## CoSi2 (I4/mmm)
PBEsol results
density: 5.444 g/cm³
mean distance to the nearest neighbour: 2.320 Å
lattice constant a: 3.169 Å
lattice constant c: 6.992 Å
shortest distance from Co to another atom: 2.341 Å
expt.: CoSi2 (CaF2 type, Fm-3m): density 4.92 g/cm³

## ZrTaSi (Ima2)
r2SCAN results
density: 9.475 g/cm³
mean distance to the nearest neighbour: 2.670 Å
lattice constant a: 5.176 Å
lattice constant b: 6.379 Å
lattice constant c: 6.374 Å
mean distance from the Zr site to its 15 nearest neighbours: 3.111 Å

## L12 FeCu3
PBE results
remark: not the ground state
density: 8.357 g/cm³
mean distance to the nearest neighbour: 2.587 Å
lattice constant a: 3.659 Å
mean distance from the Fe site to its 12 nearest neighbours: 2.587 Å

## NbWMo2Se8 (P-6m2)
rVV10 results
density: 7.011 g/cm³
mean distance to the nearest neighbour: 2.587 Å
lattice constant a: 3.392 Å
lattice constant c: 26.15 Å
mean distance from the Se site to its 3 nearest neighbours: 2.587 Å

## ordered Sn1.5Ge0.5C (Imm2)
PBEsol results
density: 6.477 g/cm³
mean distance to the nearest neighbour: 2.259 Å
lattice constant a: 3.755 Å
lattice constant b: 11.43 Å
lattice constant c: 5.411 Å
mean distance from the Sn site to its first shell of neighbours: 2.221 Å

## CuAu-ordered In0.5Ga0.5P
PBE results
density: 4.346 g/cm³
mean distance to the nearest neighbour: 2.449 Å
lattice constant a: 4.042 Å
lattice constant c: 5.766 Å
mean distance from the Ga site to its 4 nearest neighbours: 2.415 Å

## Ge (I4/mmm)
PBEsol results
density: 4.981 g/cm³
mean distance to the nearest neighbour: 2.448 Å
lattice constant a: 6.947 Å
lattice constant c: 4.013 Å
mean distance from the Ge site to its 4 nearest neighbours: 2.465 Å
expt.: Ge (diamond, Fd-3m): density 5.36 g/cm³ (293 K)

## AlBNP (P-6m2)
PBE+D3(BJ) results
density: 2.454 g/cm³
mean distance to the nearest neighbour: 1.825 Å
lattice constant a: 3.161 Å
lattice constant c: 6.473 Å
mean distance from the P site to its 3 nearest neighbours: 1.825 Å

## TaW4 (R-3m)
PBE results
density: 18.50 g/cm³
mean distance to the nearest neighbour: 2.759 Å
lattice constant a: 4.530 Å
lattice constant c: 13.88 Å
mean distance from the Ta site to its 8 nearest neighbours: 2.785 Å

## TiPtS2Se2 (Pm)
PBE+D3(BJ) results
density: 6.628 g/cm³
mean distance to the nearest neighbour: 2.405 Å
lattice constant a: 5.642 Å
lattice constant b: 3.538 Å
lattice constant c: 5.837 Å
β of the conventional cell: 91.13 °

## GeSSe (P3m1)
PBE+D3(BJ) results
density: 4.896 g/cm³
mean distance to the nearest neighbour: 2.479 Å
lattice constant a: 3.506 Å
lattice constant c: 5.852 Å
mean distance from the Ge site to its 6 nearest neighbours: 2.493 Å
expt.: GeSSe (α): density 4 g/cm³

## ordered Al0.5Ga0.5P (P3m1)
PBE results
density: 3.158 g/cm³
mean distance to the nearest neighbour: 2.381 Å
lattice constant a: 3.883 Å
lattice constant c: 12.78 Å
mean distance from the Al site to its 4 nearest neighbours: 2.382 Å

## Na2F (P-3m1)
PBEsol results
density: 1.846 g/cm³
mean distance to the nearest neighbour: 2.372 Å
lattice constant a: 3.387 Å
lattice constant c: 5.885 Å
mean distance from the Na site to its 3 nearest neighbours: 2.372 Å

## WTeO6 (Pmm2)
PBEsol results
density: 6.180 g/cm³
mean distance to the nearest neighbour: 1.895 Å
lattice constant a: 3.799 Å
lattice constant b: 7.585 Å
lattice constant c: 3.799 Å
mean distance from the Te site to its 5 nearest neighbours: 1.900 Å

## SnCl2 (P-3m1)
rVV10 results
density: 3.515 g/cm³
mean distance to the nearest neighbour: 2.898 Å
lattice constant a: 4.289 Å
lattice constant c: 5.624 Å
mean distance from the Sn site to its 6 nearest neighbours: 2.898 Å
expt.: SnCl2 (Pnma): density 3.9 g/cm³ (298 K)

## BaAl2HfO6 (P2_1/m)
PBEsol results
density: 5.652 g/cm³
mean distance to the nearest neighbour: 1.869 Å
lattice constant a: 5.311 Å
lattice constant b: 9.594 Å
lattice constant c: 5.372 Å
β of the conventional cell: 90.19 °

## ordered Cs0.5K0.5H (R-3m)
PBEsol results
density: 2.777 g/cm³
mean distance to the nearest neighbour: 2.914 Å
lattice constant a: 4.163 Å
lattice constant c: 20.80 Å
mean distance from the K site to its 6 nearest neighbours: 2.861 Å

## ordered Ge0.5Sn2.5N4 (Pm)
PBE results
density: 5.690 g/cm³
mean distance to the nearest neighbour: 1.998 Å
lattice constant a: 8.697 Å
lattice constant b: 3.408 Å
lattice constant c: 8.802 Å
β of the conventional cell: 119.5 °

## LaPIn2O6 (P-3m1)
PBEsol results
density: 5.844 g/cm³
mean distance to the nearest neighbour: 2.153 Å
lattice constant a: 3.646 Å
lattice constant c: 12.23 Å
mean distance from the P site to its 6 nearest neighbours: 2.239 Å

## HfMoS3Te (P3m1)
PBE+D3(BJ) results
density: 6.765 g/cm³
mean distance to the nearest neighbour: 2.534 Å
lattice constant a: 3.328 Å
lattice constant c: 12.75 Å
mean distance from the Hf site to its 3 nearest neighbours: 2.473 Å

## Ga2NP (R3m)
PBEsol results
density: 4.922 g/cm³
mean distance to the nearest neighbour: 2.065 Å
lattice constant a: 3.510 Å
lattice constant c: 17.50 Å
mean distance from the Ga site to its first shell of neighbours: 2.063 Å

## 3R-TaS2
PBE+D3(BJ) results
density: 7.247 g/cm³
mean distance to the nearest neighbour: 2.466 Å
lattice constant a: 3.300 Å
lattice constant c: 17.86 Å
mean distance from the Ta site to its 6 nearest neighbours: 2.467 Å
expt.: a = 3.32, c = 17.9 Å (3R); TaS2 (hexagonal): density 6.86 g/cm³ (298 K)

## Ge7C (P3m1)
LDA results
density: 5.511 g/cm³
mean distance to the nearest neighbour: 2.260 Å
lattice constant a: 3.798 Å
lattice constant c: 12.55 Å
mean distance from the C site to its 4 nearest neighbours: 2.190 Å

## ordered Mo0.5W0.5Te2 (P-6m2)
rVV10 results
density: 8.222 g/cm³
mean distance to the nearest neighbour: 2.767 Å
lattice constant a: 3.598 Å
lattice constant c: 14.24 Å
mean distance from the W site to its 6 nearest neighbours: 2.769 Å

## Tl2SbCl (P-6m2)
rev-vdW-DF2 results
density: 7.625 g/cm³
mean distance to the nearest neighbour: 3.092 Å
lattice constant a: 3.511 Å
lattice constant c: 23.09 Å
mean distance from the Tl site to its first shell of neighbours: 3.151 Å

## ScAgCl4 (P2/m)
PBE+D3(BJ) results
density: 3.306 g/cm³
mean distance to the nearest neighbour: 2.524 Å
lattice constant a: 5.793 Å
lattice constant b: 3.729 Å
lattice constant c: 6.855 Å
β of the conventional cell: 92.27 °

## Cu2TiPd (P4/mmm)
PBEsol results
density: 8.678 g/cm³
lattice constant a: 3.737 Å
lattice constant c: 3.854 Å
mean distance from the Ti site to its 14 nearest neighbours: 2.823 Å

## MoAl3 (I4/mmm)
PBEsol results
density: 4.929 g/cm³
mean distance to the nearest neighbour: 2.675 Å
lattice constant a: 3.783 Å
lattice constant c: 8.327 Å
mean distance from the Mo site to its 12 nearest neighbours: 2.767 Å

## Ge2N2O (Cmc2_1)
PBE results
density: 4.375 g/cm³
mean distance to the nearest neighbour: 1.816 Å
lattice constant a: 9.459 Å
lattice constant b: 5.850 Å
lattice constant c: 5.193 Å
mean distance from the Ge site to its 4 nearest neighbours: 1.841 Å
expt.: a = 9.312, b = 5.755, c = 5.105 Å (time-of-flight neutron diffraction, on the paper's own axes)

## zinc-blende GaP (F-43m), +1.2% biaxial strain in the (001) plane
PBE results
density: 3.957 g/cm³
mean distance to the nearest neighbour: 2.394 Å
shortest distance from P to its first shell of neighbours: 2.394 Å
longest distance from P to its first shell of neighbours: 2.394 Å
strain normal to the (001) plane: -1.009 %
expt.: unstrained GaP (cubic -43m, F-43m): density 4130 kg/m³

## vacancy-ordered double perovskite Rb2SeBr6 (Fm-3m)
r2SCAN results
density: 4.040 g/cm³
mean distance to the nearest neighbour: 2.846 Å
lattice constant a: 10.62 Å
mean distance from the Rb site to its 12 nearest neighbours: 3.757 Å

## Nb3Au (Pm-3n)
PBEsol results
density: 11.44 g/cm³
mean distance to the nearest neighbour: 2.661 Å
lattice constant a: 5.169 Å
mean distance from the Au site to its 12 nearest neighbours: 2.890 Å
expt.: a = 5.203 Å (W3O type (cP8), polycrystal, X-ray diffraction)